Calculated properties

NiPtFe2 (Cmmm) / r2SCAN+rVV10 / magnetization M: 1.73 μ_B/atom
AgIn (P-3m1), +3% biaxial strain in the (0001) plane / PBEsol (remark: doubtful: the k-mesh, or the interpolation on it, may be too coarse) / average DOS within approximately ±0.2 eV of the Fermi level: 0.351 states/eV per atom / average electron speed at the Fermi level: 9.625 10⁵ m/s
CaGaGeH (P3m1), -1% biaxial strain in the (0001) plane / PET-OMAD-S (machine-learned potential) / average volume per atom: 16.7 Å³ per atom; vs observed: unstrained CaGaGeH (P3m1): volume = 17.90 Å³/atom (diffraction)
Si4CGe3 (Amm2) / LDA / average DOS within approximately ±0.2 eV of the Fermi level: 0.105 states/eV per atom
Sc2InAl3Mg3O12 (Cm), +1% biaxial strain in the (001) plane / r2SCAN / lattice constant a: 5.696 Å / unit-cell parameter b: 9.865 Å / lattice constant c: 8.456 Å / ρ_calc: 3.949 g cm⁻³ / mean NN distance: 1.932 Å / minimum first-shell coordination distance d_min of O: 1.835 Å
PtMg (R-3m) / PET-OMat-S (machine-learned potential) / ΔEf: -0.57 eV atom⁻¹; vs observed: PtMg (P213): formation enthalpy = -157 kJ/mol, or -0.816 eV per atom (give or take 0.022, at 298 K, by solution calorimetry)
Sn2CoMn (Fm-3m), -1.6% equibiaxial strain in (111) / LAK (remark: not the ground state) / calculated bandgap: 0.00 eV
Al2GeSiO7 (Cm) / PBE / electron effective mass: 0.45 m0